Calculations on MnWO4 (P2/c) with RPBE yield an incompressibility of 96 GPa. Experimentally, it has a bulk modulus of 131 GPa (single crystal, high-pressure single-crystal diffraction of Macavei and Schulz). With r²SCAN+D4, we obtain for CeRhAs (Pnma) a rigidity modulus μ of the isotropic aggregate of 33.6 GPa, a tensile modulus (isotropic) of 91.2 GPa, an isotropic Poisson's ratio of 0.358, an elastic stiffness c11 of 112 GPa, an elastic stiffness c12 of 56.6 GPa and an elastic stiffness c13 of 77.3 GPa. Calculations on monoclinic LaVO₄ with PBE+D3 yield a ΔH_f of -3.04 eV per atom. Calculations on hcp Dy (P6₃/mmc) with AM05 (remark: 4f moments left out) yield a magnetic moment per atom of 0.00 Bohr magnetons per atom. When it is measured, the saturation moment per atom is 10.2 μB (0 K). With DFT-PBEsol, we obtain for γ-Ag₂WO₄ (Fd3̄m) a V/N of 14.2 Å3/atom. With r²SCAN with its own U and V, we obtain for T′-Nd₂CuO₄ (I4/mmm) (based on the r²SCAN + U crystal structure) (remark: 4f moments left out) a m_spin(Cu) of 0.70 μ_B. Experiment gives it an ordered moment of 0.46 μB (for Cu, 80 K, neutron powder diffraction). Calculations on Tl2Hg3S4 (C2/c) with HSEsol yield an a of 11.554 Å, a b-axis length of 6.667 Å, a lattice constant c of 13.046 Å and a β angle of 113.97 degrees. Calculations on Cs2 O12 Te1 W3 (P6₃) with PBE0 yield a ΔH_f of -2.01 eV per atom. Calculations on Br2 La1 S2 Sb1 (P2₁/c) with DFT-PBEsol yield a ΔH_f of -1.34 eV per atom. With BEEF-vdW, we obtain for Td-WTe₂ an a of 3.515 Å, a b-axis length of 6.342 Å and a lattice constant c of 15.024 Å. In experiments on WTe2 (Pmn21), a = 3.477, b = 6.249, c = 14.018 Å (single crystal, 113 K, single-crystal X-ray diffraction, on the paper's own axes). With r²SCAN0, we obtain for diopside (CaMgSi₂O₆) an incompressibility of 121 GPa. When it is measured, the bulk modulus is 114.6 GPa (Brillouin scattering). Calculations on cubic GaV₄S₈ with DFT-r2SCAN yield a ΔH_f of -1.14 eV per atom. Calculations on the Nb-Ga compound Nb₅Ga₃ (I4/mcm) with DFT-r2SCAN yield an atomisation energy per atom of 5.50 eV per atom. With revPBE+D3, we obtain for brown phase BaNd₂CuO₅ a static dielectric constant κ of 23.2. In experiments on BaNd2CuO5 (P4/mbm), the static permittivity is 22.1 (ceramic, microwave frequency). With DFT (LDA), we obtain for iron molybdenum oxide (Fe₂Mo₃O₈) (P6₃mc) a ΔH_f of -1.91 eV per atom. With HSE06, Reuss's bound, as under hydrostatic pressure, we obtain for xenotime-type LuPO₄ an incompressibility of 148 GPa. Measurements on LuPO4 (I41/amd) find a bulk modulus of 184 GPa (powder, high-pressure X-ray diffraction). Calculations on magnesium niobium oxide (MgNb₂O₆) (Pbcn) with DFT-HSE06 yield an electronic dielectric constant of 4.26. With G0W0 from r²SCAN, plus r²SCAN's shift by spin-orbit coupling, we obtain for B6 Ca10 Ge16 O51 (Pba2) (at the r2SCAN geometry) a calculated E_gap of 6.13 eV. With HSE06+D3, we obtain for O11 Pr2 Te4 (C2/c) a V/N of 15.0 Å3/atom. As measured, it has a volume of 15.30 Å³/atom (diffraction). With r²SCAN with independent particles and HSE06's gap, where absorption reaches 1 per μm, we obtain for lithium gallium sulfide (LiGaS₂) (Pna2₁) (at the r2SCAN geometry) a calculated E_g^opt of 4.31 eV. Measurements on it find a band gap of 4.15 eV (orthorhombic Pna21, single crystal, optical absorption). With DFT-PBEsol, we obtain for strontium gallium sulfide (SrGa₂S₄) (Fddd) an a of 12.147 Å, a b-axis length of 20.381 Å and a lattice constant c of 20.757 Å. In experiments on SrGa2S4 (Fddd), a = 12.222, b = 20.501, c = 20.843 Å (orthorhombic layered, single crystal, 293 K, Fddd setting, single-crystal XRD, on the paper's own axes). With RPBE, we obtain for A-type Ce₂O₃ a magnetic moment per atom of 0.40 Bohr magnetons per atom. With SCAN, we obtain for rutile ZnF₂ a rigidity modulus μ of the isotropic aggregate of 43.0 GPa, a tensile modulus (isotropic) of 116 GPa, an isotropic Poisson's ratio of 0.345, an elastic stiffness c11 of 144 GPa, an elastic stiffness c12 of 106 GPa and an elastic stiffness c13 of 103 GPa. Experimentally, it has a shear modulus of 39.4 GPa, a Poisson's ratio of 0.341 (rutile, 298 K, Hill average of single-crystal constants, ultrasonic pulse), a C11 of 125.5 GPa, a C12 of 91.8 GPa and a C13 of 83 GPa. Calculations on perovskite KCoF₃ with r²SCAN+D4 yield a m_spin(Co) of 2.58 μ_B. Experimentally, KCoF3 (Pm-3m) has an ordered moment of 3.3 μB (perovskite, for Co). With PBEsol-1/2, we obtain for monoclinic ZnAs₂ (at the r2SCAN geometry) a calculated E_gap of 0.52 eV. Experimentally, it has a band gap of 0.9 eV (298 K). Calculations on palmierite-type Sr₃(PO₄)₂ with AM05 yield a rigidity modulus μ of the isotropic aggregate of 42.4 GPa, a tensile modulus (isotropic) of 109 GPa, an isotropic Poisson's ratio of 0.289, an elastic stiffness c11 of 142 GPa, an elastic stiffness c12 of 61.1 GPa and an elastic stiffness c13 of 48.8 GPa. With vdW-DF-cx, we obtain for cubic RbCaF₃ an elastic stiffness c33 of 110 GPa, an elastic stiffness c44 of 20.5 GPa and an elastic stiffness c66 of 20.5 GPa. Calculations on chernovite-(Y) (YAsO₄) (at the r2SCAN geometry) with GLLB-SC yield a calculated lowest direct bandgap of 7.29 eV. With DD-r²SCANH with spin-orbit coupling, we obtain for pyrochlore Sn₂Ta₂O₇ (at the r2SCAN geometry) a calculated E_gap of 2.42 eV. Calculations on CsGeB3O7 (Pna21) (on the r2SCAN structure) with evGW0 yield a calculated lowest direct bandgap of 8.72 eV. In experiments on CsGeB3O7 (Pna21), the band gap is 5.76 eV. With RPBE, we obtain for orthorhombic Ba₂SiO₄ an a of 7.633 Å, a b-axis length of 5.947 Å and a lattice constant c of 10.576 Å. Experimentally, it has a = 7.513, b = 5.772, c = 10.225 Å (diffraction, on the paper's own axes). With revPBE, we obtain for Co2MnSn (Fm-3m) a ΔH_f of -0.09 eV per atom. Measurements on Co2MnSn (Fm-3m) find a formation enthalpy of -62.5 kJ/mol (give or take 0.029, at 298 K, by direct synthesis calorimetry).